Computed values

1. Au₂K₂RbCsSb₂ (Pm), (001) biaxial strain, ε = -1%: PBEsol (remark: without LO-TO splitting) top zone-centre optical mode 181 1/cm
2. Pd₅SiAs (P4/mmm): r2SCAN (remark: without LO-TO splitting) top zone-centre optical mode 240 1/cm
3. Cr-Mn compound Cr₂Mn (Cmcm), (010) biaxial strain, ε = -1.6%: r2SCAN (remark: without LO-TO splitting) top zone-centre optical mode 341 1/cm
4. chromium platinum gallium sulfide Cr₄PtGaS₈ (F4̄3m): PBEsol (remark: without LO-TO splitting) top zone-centre optical mode 436 1/cm
5. AuIn2 (Fm-3m), +1% biaxial strain in the (110) plane, other dimensions held: MACE-MPA-0 (machine-learned potential) (remark: without LO-TO splitting) top zone-centre optical mode 104 1/cm
6. WInO4 (Cmmm), +3% biaxial strain in the (001) plane: PET-MAD-S 1.6 (machine-learned potential) (remark: without LO-TO splitting) top zone-centre optical mode 805 1/cm
7. Mg₅S₄Te (I4̄m2): r2SCAN (remark: without LO-TO splitting) top zone-centre optical mode 390 1/cm
8. NiAs-type AlAs (P6₃/mmc), (0001) biaxial strain, ε = -2.4%: PET-MAD-S 1.6 (machine-learned potential) (remark: without LO-TO splitting) top zone-centre optical mode 373 1/cm [measured: unstrained AlAs (zinc blende, F-43m): highest zone-centre phonon 363 cm⁻¹ (Raman)]
9. In₄Cu₂SbAsTe₄ (C222): PET-MAD-S 1.6 (machine-learned potential) (remark: without LO-TO splitting) top zone-centre optical mode 206 1/cm
10. nickel gallium phosphide NiGaP (F4̄3m): r2SCAN (remark: without LO-TO splitting) top zone-centre optical mode 224 1/cm
11. lithium titanium oxide Li₂TiO₃ (Cmmm): PBEsol (remark: without LO-TO splitting) top zone-centre optical mode 650 1/cm
12. thallium copper indium chloride TlCu₂InCl₆ (R3̄), under 4 GPa: PET-OMat-S (machine-learned potential) (remark: without LO-TO splitting) top zone-centre optical mode 298 1/cm
13. Ba-Sc-Mg compound BaScMg (Imma): PBEsol (remark: without LO-TO splitting) top zone-centre optical mode 204 1/cm
14. Cu₂Li₂SeTe (P6̄m2): PBEsol (remark: without LO-TO splitting) top zone-centre optical mode 318 1/cm
15. RbMgSbI6 (P312): PBEsol (remark: without LO-TO splitting) top zone-centre optical mode 218 1/cm
16. In₃AsS₃ (Cm), ε_[001] = +1.5%, uniaxial: HSE06 (remark: without LO-TO splitting) top zone-centre optical mode 351 1/cm